Calculated properties

Compound	Space group	Case	experiment	Method	Cell volume per atom [A^3/atom]
face-centered cubic lutetium	-	-	Lu (P63/mmc): volume 29.69 Å³/atom (diffraction)	PET-MAD-S 1.6 (machine-learned potential)	28
ordered Hf1.5Ti0.5NbN3	No. 12	-	-	PET-OMat-S (machine-learned potential)	11
Mg6Zn2CN	P4/mmm	+0.8% biaxial strain in the (100) plane	-	DFT (PBE)	17
HfTi2V2N5	No. 71	-	-	DFT (PBEsol)	9
YAl3Ga2N6	P3m1	-3.6% biaxial strain in the (0001) plane	-	DFT (PBEsol)	9
ordered Zr0.5Ti0.5Se2	No. 10	-	volume 23.13 Å³/atom (diffraction)	PBE+D3(BJ)	22
ilmenite-type SnMnO3	-	at 5 GPa	SnMnO3 (R-3) at ambient pressure: volume 12.02 Å³/atom (diffraction)	revPBE	12
Y3TlP4	Pm-3m	-	-	DFT-LDA	22